DFT results

Task: estimate the PET-MAD-S 1.6 (machine-learned potential) result for LaRuC in P4/nmm.
Answer: G_Hill 48.05 GPa, Young's modulus (Voigt–Reuss–Hill average) 123.8 GPa, c11 187.6 GPa, c12 91.92 GPa, c13 56.40 GPa and c33 123.0 GPa

Q: What does EAM (force field) give for TaTiAl6 in Cmmm, No. 65?
A: The G_Hill is 21.06 GPa, the Young's modulus (Voigt–Reuss–Hill average) is 58.86 GPa, the ω_max(Γ) of the simulation cell is 302.7 cm⁻¹, the E_mix (ref. TiAl3 and TaAl3, both I4/mmm) is -8.225 meV/atom, the Poisson's ratio (Hill) is 0.397 and the v_L (polycrystal) is 5.058 km/s.

Task: estimate the PBEsol result for ZrSiO4 in I41/amd.
Answer: G_Hill 101.6 GPa, Young's modulus (Voigt–Reuss–Hill average) 264.3 GPa, c11 406.2 GPa, c12 68.05 GPa and c13 149.7 GPa
Measurements on ZrSiO4 (I41/amd) find a shear modulus of 98.5 GPa (zircon, 293 K, resonant ultrasound spectroscopy), a Young's modulus of 210 GPa (zircon, ceramic, sintered, 5-15% porosity), a C11 of 424.4 GPa (zircon), a C12 of 70.3 GPa (zircon, single crystal, nonmetamict) and a C13 of 160 GPa (zircon, 293 K, resonant ultrasound spectroscopy).

Q: What does MACE-MPA-0 (machine-learned potential) give for PtAgCu2 in I-4m2, No. 119?
A: The G_Hill is 33.02 GPa, the Young's modulus (Voigt–Reuss–Hill average) is 91.68 GPa, the c11 is 150.2 GPa, the c12 is 137.6 GPa, the c13 is 117.4 GPa and the c33 is 185.4 GPa.

Task: estimate the PBEsol result for β-cadmium indium selenide in I-4, No. 82.
Answer: G_Hill 15.47 GPa, Young's modulus (Voigt–Reuss–Hill average) 39.44 GPa, c11 39.76 GPa, c12 21.88 GPa, c13 24.09 GPa and c33 43.04 GPa

Task: estimate the MACE-MPA-0 (machine-learned potential) result for Nb2VCN2 in P-6m2, No. 187.
Answer: G_Hill 104.0 GPa, Young's modulus (Voigt–Reuss–Hill average) 278.3 GPa, c11 450.1 GPa, c12 191.1 GPa, c13 192.2 GPa and c33 526.9 GPa

Q: What does MACE-MPA-0 (machine-learned potential) give for AuAg2Sn in P-6m2?
A: The G_Hill is 12.64 GPa, the Young's modulus (Voigt–Reuss–Hill average) is 35.65 GPa, the c11 is 78.28 GPa, the c12 is 59.24 GPa, the c13 is 55.21 GPa and the c33 is 98.75 GPa.

Q: What does PET-MAD-S 1.6 (machine-learned potential) give for TaRuGe in P4/nmm, No. 129?
A: The G_Hill is 95.84 GPa, the Young's modulus (Voigt–Reuss–Hill average) is 243.9 GPa, the c11 is 259.8 GPa, the c12 is 91.57 GPa, the c13 is 144.4 GPa and the c33 is 390.6 GPa.